DFT results

WS$_{2}$, freestanding sheet, in-plane uniaxial ε = +2%, ⊥ shortest lattice translation, other dimensions kept constant; HSE06@PBE; calculated band gap 2.3 eV
Nb$_{2}$O$_{5}$ (Cmmm, no. 65); GGA-PBEsol; lattice parameter a 3.830 angstrom; unit-cell edge length b 13.03 angstrom; length of lattice vector c 3.855 angstrom; density 4.587 g/cc; nearest-neighbor distance averaged over all atoms 1.931 angstrom; shortest O–X distance (X in the first shell) 1.899 angstrom; vs measured: Nb2O5 (phase not stated): density = 4.47 g/cm³
L11 NiCu, uniaxial strain ε = -1.6% along [1$\bar{1}$00]; LDA (remark: doubtful); electronic density of states near the Fermi level (within about 0.2 eV) 0.788 states/eV per atom; uniaxial stress σ (positive in tension) -4.307 GPa
ordered Zr$_{0.5}$Ti$_{0.5}$O$_{2}$ (Pmmn, no. 59); PBEsol+U+D3(BJ)-ATM; volume 10 Å^3/atom
CoNiCuAl (I$\bar{4}$m2, no. 119); LDA; calculated band gap 0.0 eV
In$_{2}$AlN$_{3}$ (Immm, no. 71), at the lattice parameters of Sc$_{2}$AlN$_{3}$; GGA-PBEsol; bulk elastic modulus 288 GPa
Li$_{12}$EuZn (Fm$\bar{3}$c, no. 226); PBE+U; largest atomic spin magnetic moment 6.780 μB
FeCoSi$_{2}$ (P2$_{1}$, no. 4); SevenNet-l3i5 (machine-learned potential); volume 11 Å^3/atom
Li3BiSe3 (R3c); PBE0; calculated smallest direct gap 3.916 eV
TiMoCo$_{4}$ (F$\bar{4}$3m, no. 216); GGA-PBEsol; volume 12 Å^3/atom
CrPS$_{4}$ (C2/m, no. 12), ferromagnetically ordered; PBE+U; largest atomic spin magnetic moment 2.990 μB; vs measured: CrPS4 (C2/m): ordered moment = 2.8 μB (for Cr, give or take 0.1, at 3 K, by neutron diffraction, on a powder)
LiInO$_{2}$ (R$\bar{3}$m, no. 166), uniaxial strain ε = +1.5% along [0001]; PBE+D3(BJ); energy difference ΔE with respect to the unstrained lattice 1.017 meV/atom; uniaxial stress σ (positive in tension) 1.954 GPa